Calculated properties

Q: What does HSE06@PBE give for Lu4PO4Cl [C2/m]?
A: The calculated band gap E$_{g}$ is 1.3 eV.

Q: What does PET-MAD-S 1.6+D3(BJ) (machine-learned potential) give for tetragonal BaSrTi$_{2}$O$_{6}$ [P4mm, #99]?
A: The volume is 12 Å³ per atom.

Task: estimate the HSE06@PBE result for Ga4AlAsPSb3 [Cm].
Answer: calculated band gap E$_{g}$ 0.8 eV

Q: What does PBEsol give for monoclinic RuCo$_{2}$NiSi$_{8}$ [P2/m, #10]?
A: The a-axis lattice constant is 6.647 Å, the cell length b is 3.801 Å, the c is 6.649 Å, the crystallographic density D$_{x}$ is 5.286 g/cm^3, the mean nearest-neighbor separation is 2.306 Å and the ∠(a, c) of the conventional cell is 110.0 degrees.

Q: What does PET-OMAD-S (machine-learned potential) give for orthorhombic Ca$_{2}$CdSb [Amm2, #38]?
A: The volume is 29 Å³ per atom.

Q: What does r2SCAN give for LiSbTi2S6 [R3] (remark: doubtful: it includes the strain energy of another functional's geometry)?
A: The formation energy from the elements is -1.2 eV atom⁻¹.

Task: estimate the PBEsol result for tetragonal TiNbN$_{2}$ [P4/mmm, #123] (under uniaxial strain of +0.5% in the [110] direction).
Answer: density of states within about 0.2 eV of the Fermi energy 0.450 states/eV per atom and mean Fermi velocity ⟨v$_{F}$⟩ 8.130 10⁵ m/s

Task: estimate the PBE result for trigonal Mo$_{2}$V$_{2}$S$_{7}$Se [P3m1, #156] (remark: doubtful: it includes the strain energy of another functional's geometry).
Answer: formation energy from the elements -0.9 eV atom⁻¹

Q: What does PBE give for rhombohedral VO [R-3m, #166] (under uniaxial strain of +0.5% in the [0001] direction)?
A: The volume is 10 Å³ per atom.
When unstrained VO (Fm-3m) is measured, the volume is 8.57 Å³/atom (diffraction).

Task: estimate the PET-OMat-S+D3(BJ) (machine-learned potential) result for tetragonal Sn$_{5}$MgO$_{6}$ [P4mm, #99].
Answer: volume 17 Å³ per atom

Task: estimate the rev-vdW-DF2 result for orthorhombic AuBiF$_{4}$ [Cmmm, #65].
Answer: formation energy from the elements -1.6 eV atom⁻¹

Q: What does LDA (VWN) give for hcp Al [P6$_{3}$/mmc, #194] (relaxed from hcp) (remark: doubtful: it includes the strain energy of another functional's geometry)?
A: The total energy with respect to the face-centered cubic phase is 33.84 meV per atom.

Task: estimate the PBE result for orthorhombic La$_{2}$NiSi$_{6}$ [Amm2, #38].
Answer: volume 20 Å³ per atom

Q: What does PBE give for rhombohedral VAl$_{5}$ [R-3c, #167] ((0001)-plane biaxial strain: -1%)?
A: The out-of-plane strain ε$_{⊥}$ for the (0001) orientation is 0.460 %.

Task: estimate the PBEsol result for trigonal Au$_{3}$Ag$_{2}$Cu$_{2}$Sn$_{2}$ [P3m1, #156].
Answer: formation energy from the elements 0.0 eV atom⁻¹

Q: What does PBE give for rhombohedral MgCd$_{2}$Zn$_{3}$O$_{6}$ [R3, #146]?
A: The a-axis lattice constant is 5.903 Å, the c is 16.45 Å, the crystallographic density D$_{x}$ is 5.433 g/cm^3 and the mean nearest-neighbor separation is 2.025 Å.

Task: estimate the PBEsol result for rhombohedral In$_{2}$PAs [R3m, #160].
Answer: lowest optical phonon frequency at Γ (imaginary shown as negative) 46.93 cm-1

Task: estimate the PET-OMat-S (machine-learned potential) result for tetragonal ScCd$_{2}$NbO$_{6}$ [P4/mmm, #123].
Answer: volume 13 Å³ per atom

Q: What does MACE-MPA-0 (machine-learned potential) give for Sr2ZrPbO6 [P4/m]?
A: The formation energy from the elements is -2.6 eV atom⁻¹.

Task: estimate the PBE result for trigonal Al$_{2}$InN$_{3}$ [P-3m1, #164] ((0001)-plane biaxial strain: +1%).
Answer: volume 10 Å³ per atom

Q: What does PBE give for hexagonal Y$_{4}$As$_{2}$Se$_{3}$ [P-6m2, #187]?
A: The elastic stiffness c44 is 13.94 GPa, the polycrystalline Poisson's ratio ν (Hill average) is 0.331, the speed of sound (longitudinal, polycrystalline) is 4.160 km/s, the polycrystalline transverse sound velocity is 2.093 km/s and the θ$_{D}$ from the mean sound velocity is 230.2 K.

Q: What does PBE give for trigonal Nb$_{2}$VCN$_{2}$ [P-3m1, #164]?
A: The formation energy from the elements is -0.9 eV atom⁻¹.

Task: estimate the PBE result for monoclinic Cd$_{5}$ZnSSe$_{5}$ [Pm, #6] (under uniaxial strain of +1.2% in the [010] direction).
Answer: strain energy 0.474 meV per atom and axial stress under uniaxial loading (tensile positive) 0.533 GPa

Task: estimate the mBJ result for monoclinic GeC$_{3}$O$_{8}$ [C2, #5] (uniaxial ε_[100] = +3%, ε$_{⊥}$ = 0).
Answer: conduction-band effective mass 1.08 m₀